Within PBE+D3(BJ), 1T-PtTe2 (+1% (10-10) biaxial strain) (remark: without LO-TO splitting) is found to have a highest optical phonon frequency at Γ of 169 cm-1.
As measured, Nb2O5 (H, P2/m) has a highest zone-centre phonon of 995 cm⁻¹ (298 K). Within PBEsol, Nb2O5 (niobium oxide) in No. 59 (remark: without LO-TO splitting) is found to have a highest optical phonon frequency at Γ of 964 cm-1.
Experimentally, CuInO2 (R-3m) has a highest zone-centre phonon of 678 cm⁻¹ (3-layer polytype, powder, Raman). delafossite CuInO2 was studied in r²SCAN (remark: without LO-TO splitting), where its highest optical phonon frequency at Γ equals 669 cm-1.
Within PBEsol, rock-salt MgSe (remark: without LO-TO splitting) is found to have a highest optical phonon frequency at Γ of 190 cm-1.
Sc2MnO3S in P-6m2 was studied in PET-OMat-S (machine-learned potential) (remark: doubtful: it relaxed to a cell whose proportions differ from the given one's by over 8%; without LO-TO splitting), where its highest optical phonon frequency at Γ equals 508 cm-1.
Within PBE+D3, Li4PbSe2I2 in No. 123 (remark: without LO-TO splitting) is found to have a highest optical phonon frequency at Γ of 431 cm-1.
Within SevenNet-0 (machine-learned potential), CdZn2Sc2O6 (cadmium zinc scandium oxide) in No. 160 (remark: without LO-TO splitting) is found to have a highest optical phonon frequency at Γ of 609 cm-1.
Within PBE, CsLiTa2O6 in Amm2 (remark: without LO-TO splitting) is found to have a highest optical phonon frequency at Γ of 824 cm-1.
Within MACE-MPA-0 (machine-learned potential), La2TiGaO6 (lanthanum titanium gallium oxide) in No. 123 (remark: without LO-TO splitting) is found to have a highest optical phonon frequency at Γ of 627 cm-1.
Within PBEsol, GeSiN2O in No. 8 (-2.25% (100) biaxial strain) (remark: without LO-TO splitting) is found to have a highest optical phonon frequency at Γ of 972 cm-1.
Within PBEsol, ordered Mg0.25Hg0.75O in No. 156 (remark: without LO-TO splitting) is found to have a highest optical phonon frequency at Γ of 573 cm-1.
MgAg in P3m1 was studied in EAM (force field) (remark: without LO-TO splitting), where its highest optical phonon frequency at Γ equals 250 cm-1.
Within MACE-MPA-0 (machine-learned potential), Li5ZrNAs2 in No. 123 (remark: without LO-TO splitting) is found to have a highest optical phonon frequency at Γ of 521 cm-1.
Within PET-MAD-S 1.6 (machine-learned potential), LaZn2Si2 (lanthanum zinc silicide) in No. 44 (remark: without LO-TO splitting) is found to have a highest optical phonon frequency at Γ of 312 cm-1.
A two-dimensional structure of LiSbSe2 (isotropic in-plane strain of +2%) was studied in LDA (remark: without LO-TO splitting), where its highest optical phonon frequency at Γ equals 305 cm-1.
LiAgB2C2 in No. 44 was studied in PET-OMAD-S (machine-learned potential) (remark: without LO-TO splitting), where its highest optical phonon frequency at Γ equals 1071 cm-1.
In the lab, SnO2 (P42/mnm) shows a highest zone-centre phonon of 781 cm⁻¹ (Raman). rutile SnO2 was studied in PBE (remark: without LO-TO splitting), where its highest optical phonon frequency at Γ equals 705 cm-1.
BaPbO2 (barium lead oxide) in No. 123 was studied in MACE-MPA-0 (machine-learned potential) (remark: without LO-TO splitting), where its highest optical phonon frequency at Γ equals 255 cm-1.
intermetallic YGa3 in No. 221 was studied in PBEsol (remark: without LO-TO splitting), where its highest optical phonon frequency at Γ equals 212 cm-1.
Within PET-OMat-S (machine-learned potential), CdZnS2 in P3m1 (remark: without LO-TO splitting) is found to have a highest optical phonon frequency at Γ of 309 cm-1.
HfNb3C2N2 in No. 187 was studied in r²SCAN (remark: without LO-TO splitting), where its highest optical phonon frequency at Γ equals 706 cm-1.
GaAl5N6 (gallium aluminum nitride) in No. 157 (+1% (11-20) biaxial strain) was studied in PBE (remark: without LO-TO splitting), where its highest optical phonon frequency at Γ equals 697 cm-1.
Within MACE-MPA-0 (machine-learned potential), HgInAlTe4 (mercury indium aluminum telluride) in No. 82 (remark: without LO-TO splitting) is found to have a highest optical phonon frequency at Γ of 287 cm-1.
Y4ZnN4O in No. 215 was studied in SevenNet-0 (machine-learned potential) (remark: without LO-TO splitting), where its highest optical phonon frequency at Γ equals 609 cm-1.
Within PET-OMAD-S (machine-learned potential), Tc2Al in I4/mmm (remark: without LO-TO splitting) is found to have a highest optical phonon frequency at Γ of 353 cm-1.
Within PBE, Si2CGe in Pmm2 (remark: without LO-TO splitting) is found to have a highest optical phonon frequency at Γ of 595 cm-1.
In the lab, Si0.5Ge0.5 (diamond-type random alloy, Fd-3m) shows a highest zone-centre phonon of 490 cm⁻¹ (film, 300 K, Raman scattering). SiGe in Pmna (+3% shear strain between [100] and [010]) was studied in PBE (remark: without LO-TO splitting), where its highest optical phonon frequency at Γ equals 477 cm-1.
Within PBE+D3(BJ), InGaSSe in No. 156 (+3.6% biaxial strain parallel to (0001), zero out-of-plane strain) (remark: without LO-TO splitting) is found to have a highest optical phonon frequency at Γ of 278 cm-1.
ordered Sc0.6In0.4N in No. 166 (-0.75% (0001) biaxial strain) was studied in MACE-MPA-0+D3(BJ) (machine-learned potential) (remark: without LO-TO splitting), where its highest optical phonon frequency at Γ equals 578 cm-1.
ordered Sn0.5Ge0.5 in No. 186 (+2.4% (11-20) biaxial strain) was studied in PBE (remark: without LO-TO splitting), where its highest optical phonon frequency at Γ equals 216 cm-1.
Within PET-OMat-S (machine-learned potential), a two-dimensional structure of SnSSe (remark: without LO-TO splitting) is found to have a highest optical phonon frequency at Γ of 316 cm-1.
Within PBE, ordered Si0.5Sn0.5 in No. 15 (remark: without LO-TO splitting) is found to have a highest optical phonon frequency at Γ of 457 cm-1.